First-principles data

Calculations on VF₄ in P2₁/c, monoclinic (spins ferromagnetic) with LDA yield a maximum site-projected spin moment of 0.956 μB. Calculations on Co₄Pd₄PtNi₄ in I4/m, tetragonal with BEEF-vdW yield a density of states within about 0.4 eV of the Fermi energy of 1.178 states/eV per atom, an electron spin polarization in an energy window around E_F of -68.41 % and a maximum site-projected spin moment of 1.881 μB. Calculations on LuSbO4 in I41/a with BLYP (remark: doubtful: it includes the strain energy of another functional's geometry) yield an E_form of -2.2 eV/atom. Measurements on FePd (CuAuI type, P4/mmm) find an ordered moment of 2.85 μB (for Fe). Measurements on FePd (L1_0) find a magnetic anisotropy constant of 1.8 MJ/m³ (298 K, uniaxial constant Ku). Calculations on FePd in Pmma, orthorhombic with LDA yield a density of states within about 0.2 eV of the Fermi energy of 0.831 states/eV per atom, a ⟨v_F⟩ of 3.186 10⁵ m/s, an electron spin polarization in an energy window around E_F of -66.59 %, a maximum site-projected spin moment of 2.702 μB, a magneto-crystalline anisotropy energy per atom (positive values indicate an easy axis) of 0.028 meV/atom and a MAE density (easy axis if positive) of 0.351 MJ/m³. Calculations on LiLuNiSi in F4̄3m, cubic with PBEsol yield an E_form of -0.6 eV/atom. Calculations on Al₃InP₄S₁₂Se₄ in P1, triclinic with SevenNet-0+D3(BJ) (machine-learned potential) yield a volume per atom of 23 A^3/atom. With PBEsol, we obtain for Cu5Ga in Cmmm a wavenumber of the lowest-lying optical phonon at the Brillouin zone centre (negative if imaginary) of 138.6 cm-1. With r2SCAN, we obtain for BaPbTa₂O₆ in P4/mmm, tetragonal a volume per atom of 14 A^3/atom. With vdW-DF2, we obtain for Hf₅In₂N₃ in R3̄m, rhombohedral a density of states within about 0.2 eV of the Fermi energy of 0.367 states/eV per atom. With r2SCAN0, we obtain for Y₆ScInN₈ in P2/m, monoclinic a calculated electronic band gap of 2.5 eV. When Pt (Fm-3m) is measured, the volume is 15.09 Å³/atom (diffraction). With PBEsol, we obtain for body-centered cubic Pt a volume per atom of 15 A^3/atom. In the lab, Kr (fcc, Fm-3m) shows an exciton binding energy of 1.53 eV (Wannier series Rydberg from n>1 states; n=1 exciton deviates, exciton series spectra). In the lab, Kr (solid, Fm-3m) shows a refractive index of 1.346 (at 546.1 nm, solid at the triple point). With HSE06+BSE, we obtain for Kr in P6₃/mmc, hexagonal a lowest direct exciton binding energy of 2.060 eV, a lowest optically allowed excitonic transition energy of 6.581 eV and a n(589 nm) with excitonic effects of 1.442. With PET-OMat-S (machine-learned potential), we obtain for Sn₇Si₂C in R3m, rhombohedral a volume per atom of 29 A^3/atom. Calculations on LiAgAl₂Sn₂Se₈ in Imm2, orthorhombic (+1.5% uniaxial strain along [001]) with GW (G₀W₀@PBEsol) yield a calculated direct band gap of 0.637 eV and a median photon energy hν for optical transitions of 4.980 eV. With HSE06+D3, we obtain for C₃H₇PO₂ in P1̄, triclinic (at 1 GPa) a calculated direct band gap of 5.555 eV and a reciprocal of the direction-averaged inverse hole effective mass of 2.169 m0. Calculations on MgZn₃Se₂Te₂ in Pmm2, orthorhombic with r2SCANh yield a calculated electronic band gap of 2.3 eV.